{"compound": "rock-salt ZrN", "space_group": "#225", "method": "DFT-LDA", "B0 [GPa]": 284, "lab value": "bulk modulus 248 GPa"}
{"compound": "L12 Pt3Ga", "method": "SevenNet-l3i5 (machine-learned potential)", "B0 [GPa]": 217}
{"compound": "hafnium tantalum chromium carbide (Hf2Ta3CrC6)", "space_group": "#8", "method": "MACE-MPA-0 (machine-learned potential)", "B0 [GPa]": 295}
{"compound": "Ti2Zr2MoC5", "space_group": "R3m", "method": "MACE-MPA-0 (machine-learned potential)", "B0 [GPa]": 256}
{"compound": "AgInSTe", "space_group": "#24", "method": "PBE+D3", "B0 [GPa]": 49}
{"compound": "B1 MgTe", "system": "started as P3221", "method": "PET-MAD-S 1.6+D3(BJ) (machine-learned potential)", "B0 [GPa]": 47}
{"compound": "cadmium mercury selenide (CdHgSe2)", "space_group": "#115", "method": "CHGNet 0.3.0 (machine-learned potential)", "B0 [GPa]": 42}
{"compound": "gallium aluminum sulfide (GaAlS3)", "space_group": "#12", "method": "MACE-MPA-0+D3(BJ) (machine-learned potential)", "B0 [GPa]": 84}
{"compound": "MoTi3Si4", "space_group": "Pmmm", "method": "DFT (PBEsol)", "B0 [GPa]": 158}
{"compound": "Co-Ni-Cu compound Co3NiCu4", "space_group": "#5", "method": "EAM (force field)", "B0 [GPa]": 141}
{"compound": "Ga2AlSbAs2", "space_group": "P3m1", "method": "DFT (PBEsol)", "B0 [GPa]": 61}
{"compound": "W-Pt-Ag compound W6PtAg", "space_group": "#200", "method": "EAM (force field)", "B0 [GPa]": 306}
{"compound": "LaIn2SiGe", "space_group": "I4mm", "method": "SevenNet-0 (machine-learned potential)", "B0 [GPa]": 55}
{"compound": "indium scandium oxide (InScO3)", "space_group": "#156", "method": "SevenNet-l3i5 (machine-learned potential)", "B0 [GPa]": 121}
{"compound": "Cd3HgS3Se", "space_group": "Pm", "method": "Stillinger-Weber (force field)", "B0 [GPa]": 60}
{"compound": "antifluorite Be2C", "method": "PET-MAD-S 1.6 (machine-learned potential)", "B0 [GPa]": 177}
{"compound": "Hf2ZrTiS8", "space_group": "P2/m", "method": "SevenNet-0+D3(BJ) (machine-learned potential)", "B0 [GPa]": 45}
{"compound": "copper oxide (Cu2O)", "space_group": "#224", "method": "DFT-LDA", "B0 [GPa]": 140, "lab value": "bulk modulus 111.96 GPa (Cu2O type, adiabatic, Hill average from single-crystal elastic constants, ultrasonic pulse)"}
{"compound": "Ge8S3Se5", "space_group": "C2/m", "method": "PET-OMat-S (machine-learned potential)", "B0 [GPa]": 57}
{"compound": "fcc Ir", "method": "DFT (PBEsol)", "B0 [GPa]": 387, "lab value": "bulk modulus 355 GPa"}
{"compound": "Ga3As2Sb", "space_group": "#119", "method": "DFT (PBEsol)", "B0 [GPa]": 63}
{"compound": "lithium gallium tin oxide (LiGaSn2O6)", "space_group": "#146", "method": "SevenNet-0 (machine-learned potential)", "B0 [GPa]": 133}
{"compound": "calcium zinc tin oxide (Ca8ZnSnO10)", "space_group": "#166", "method": "MACE-MPA-0 (machine-learned potential)", "B0 [GPa]": 109}
{"compound": "FeSb3 skutterudite", "system": "on the lattice of RhSb3", "method": "SevenNet-0 (machine-learned potential)", "B0 [GPa]": 58, "lab value": "FeSb3 (skutterudite (CoAs3 type), Im-3): bulk modulus 86 GPa (powder, high-pressure XRD)"}
{"compound": "titanium zirconium vanadium silicide (Ti2ZrVSi4)", "space_group": "#47", "method": "PET-OMAD-S (machine-learned potential)", "B0 [GPa]": 135}
{"compound": "InGa3Al2N6", "space_group": "Cm", "method": "PET-OMAD-S (machine-learned potential)", "B0 [GPa]": 176}
{"compound": "EuPbSeTe", "space_group": "R3m", "method": "SevenNet-0 (machine-learned potential)", "B0 [GPa]": 39}
{"compound": "Ca6BiSiN2", "space_group": "Fm-3m", "method": "DFT (PBEsol)", "B0 [GPa]": 61}
{"compound": "vanadium tantalum germanide (VTaGe4)", "space_group": "#26", "method": "PET-OMat-S (machine-learned potential)", "B0 [GPa]": 137}
{"compound": "Ge5Si7", "space_group": "#156", "method": "SevenNet-l3i5 (machine-learned potential)", "B0 [GPa]": 82}
{"compound": "strontium niobium zirconium oxide (Sr2NbZrO6)", "space_group": "#123", "method": "SevenNet-0 (machine-learned potential)", "B0 [GPa]": 157}
{"compound": "CSiO4", "space_group": "#216", "method": "DFT (PBEsol)", "B0 [GPa]": 185}